DFT results

Calculations on a substitutional Ti impurity at the Zr site in rhombohedral CNZr2 (R-3m) (1 of 14 replaced) with GGA-PBEsol yield a near-Fermi-level density of states (DOS, window half-width ≈ 0.4 eV) of 0.260 states/eV per atom.
Calculations on a substitutional Bi impurity at the Te site (site 2 of 3) in trigonal NiPd5Te6 (P-3m1) (x_Bi = 16.7%) with GGA-PBE yield a unit-cell edge length a of 4.203 Å, a lattice parameter c of 17.00 Å, a ⟨d⟩ from the doped site to its 6 NNs of 2.849 Å and a ΔV/V (per-atom volumes) of 0.966 %.
With PBE+D3, we obtain for monoclinic ordered Bi2S1.5Se1.5 (C2/m) (remark: doubtful: the gap is so narrow that the bands may be inverted) an effective mass of electrons of 0.16 m_e.
Calculations on a (11-20)-oriented hexagonal ordered Ta0.5Nb0.5C surface (P-6m2) (thickness t = 3.7 Å) with GGA-PBEsol yield a mean nearest-neighbour (NN) spacing of 2.053 Å, a geometric slab thickness excluding atomic radii of 2.893 Å and a separation of the closest pair of atoms of 1.997 Å.
Calculations on a (010)-oriented orthorhombic Al6CoNi3Ru2 surface (Cmmm) (thickness t = 6.2 Å) with GGA-PBEsol yield a near-Fermi-level density of states (DOS, window half-width ≈ 0.2 eV) of 0.530 states/eV per atom.
Calculations on a substitutional Cl impurity at the Se site in monoclinic Li3PS3Se (Cm) (1 of 8 replaced) with r2SCAN meta-GGA yield a total magnetic moment per cell of 1 μ_B and a largest local spin magnetic moment μ_spin of 0.228 μ_B.
With SevenNet-l3i5+D3(BJ) (machine-learned potential), we obtain for a (100)-oriented orthorhombic AlAs2In2Sb surface (Imm2) (thickness t = 6.4 Å) an E_surf of 0.64 J m⁻².
Calculations on a substitutional Pb impurity at the Sn site in hexagonal Cu3Sn (P63/mmc) (x_Pb = 16.7%) with r2SCAN meta-GGA yield a near-Fermi-level density of states (DOS, window half-width ≈ 0.4 eV) of 0.252 states/eV per atom.
With GGA-PBE, we obtain for orthorhombic Al4Co6TaTi (Pmm2) a magnetic moment of 0.25 μB per atom.
With PBEsol+D3, we obtain for a (010)-oriented orthorhombic magnesium germanium arsenide surface (Pna21) (thickness t = 8.4 Å) an ionization potential of 5.24 eV.
Calculations on L12 Pd3Ti with GGA-PBEsol yield a unit-cell edge length a of 3.866 Å, a ρ of 10.55 g/cm³, a mean nearest-neighbour (NN) spacing of 2.734 Å and a separation of the closest pair of atoms of 2.734 Å. In the lab, it shows a = 3.82 Å (diffraction).
With GGA-PBEsol, we obtain for a (100)-oriented orthorhombic Ge4SiSn surface (Imm2) (film thickness: 6.1 Å, termination: H) an E_vac − E_CBM of 3.55 eV.
With PBE+SOC, we obtain for a (110)-oriented CsCl-type AgSc surface (thickness t = 7.2 Å) a near-Fermi-level density of states (DOS, window half-width ≈ 0.2 eV) of 1.180 states/eV per atom.
Calculations on Sn substituting for W in VWN2 (Pmm2) (12.5% Sn) with SCAN (remark: doubtful: the average over energy may be far from the value at the Fermi level itself, and can even change the other way) yield a near-Fermi-level density of states (DOS, window half-width ≈ 0.4 eV) of 0.394 states/eV per atom.
Calculations on a (010)-oriented monoclinic ordered Hf0.5Zr0.5O2 surface (P21/m) (thickness t = 3.6 Å) with MACE-MPA-0+D3(BJ) (machine-learned potential) yield an E_surf of 1.16 J m⁻².
With rev-vdW-DF2, we obtain for the (110) surface of Sc2AlN3 (I4/mmm) (4.4 Å film) (remark: doubtful: it includes the strain energy of another functional's geometry) an E_surf of 1.36 J m⁻².
Calculations on a (0001)-oriented rhombohedral nickel subsulfide surface (R32) (thickness t = 7.0 Å) with PET-OMat-S (machine-learned potential) yield an E_surf of 1.14 J m⁻².
With r2SCAN meta-GGA, we obtain for a (110)-oriented CaF2-type cobalt disilicide surface (thickness t = 9.4 Å) (remark: doubtful: it includes the strain energy of another functional's geometry) an E_surf of 1.95 J m⁻².
With r2SCAN meta-GGA, we obtain for a substitutional B impurity at the C site (next to 1 Nb and 3 Si) in trigonal C3NbSi2 (P3m1) (1 of 12 replaced) a unit-cell edge length a of 3.185 Å, a lattice parameter c of 8.056 Å, a ⟨d⟩ from the doped site to its 4 NNs of 2.033 Å and a ΔV/V (per-atom volumes) of 1.334 %.
With AM05, we obtain for the neutral Si vacancy (site 7 of 9) in trigonal ordered Ge0.25Si0.75 (P3m1) (48-site supercell) a calculated energy separation between the highest filled and lowest empty states of 0.000 eV.
With GGA-PBEsol, we obtain for a (110)-oriented chalcopyrite copper indium diselenide surface (thickness t = 4.1 Å) an E_vac − E_CBM of 4.03 eV. Experiment gives CuInSe2 (I-42d) an electron affinity of 4.58 eV.
With r2SCAN meta-GGA, we obtain for V substituting for Ta in TaW2MoN4 (P-3m1) (1 in 4) a ΔE_sub of -0.45 eV.
Calculations on a (11-20)-oriented rhombohedral CdHgSSe surface (R3m) (thickness t = 8.4 Å) with HSEsol yield an E_vac − E_CBM of 4.28 eV.
With MS2, we obtain for trigonal NbSSe3W (P3m1) (remark: doubtful: it includes the strain energy of another functional's geometry) an E_form of -0.79 eV per atom.
Calculations on Bi substituting for Pb (site 1 of 3) in Pb3GeSi3C5 (P3m1) (1 in 9) with GGA-PBE (remark: doubtful) yield a total magnetic moment per cell of 0.123 μ_B and a largest local spin magnetic moment μ_spin of 0.016 μ_B.
Calculations on a (100)-oriented orthorhombic GeSi5 surface (Imm2) (film thickness: 7.8 Å, termination: H) with DFT-LDA yield an ionization potential of 4.83 eV.
Calculations on the neutral C vacancy (next to 3 Nb and 3 Ti) in trigonal Al2C2Nb3Ti (P3m1) (32-atom supercell, referenced to the pure elements) with optB88-vdW (remark: doubtful: it includes the strain energy of another functional's geometry) yield an E_f of 3.24 eV.
Calculations on monoclinic HfS4Sn (P2/m) with PET-OMat-S+D3(BJ) (machine-learned potential) yield a V/N of 22.2 Å^3/atom.
Calculations on tetragonal As2In4PSb (P-42m) with GFN1-xTB (tight binding) yield a V/N of 29.2 Å^3/atom.
With rev-vdW-DF2, we obtain for Nb2Sn2S5Se3 (Cm) a unit-cell edge length a of 24.34 Å, a lattice parameter b of 3.600 Å, a lattice parameter c of 6.640 Å, a ρ of 4.843 g/cm³, a mean nearest-neighbour (NN) spacing of 2.519 Å and a lattice angle β of the conventional cell of 104.8 deg.
With GGA-PBE, we obtain for orthorhombic HfMo2W2Zr (Imm2) an average bond length from Mo to its 6 closest atoms of 2.688 Å.
With GGA-PBEsol, we obtain for a (001)-oriented FeSi-type rhenium monosilicide surface (thickness t = 4.8 Å) a near-Fermi-level density of states (DOS, window half-width ≈ 0.2 eV) of 0.685 states/eV per atom.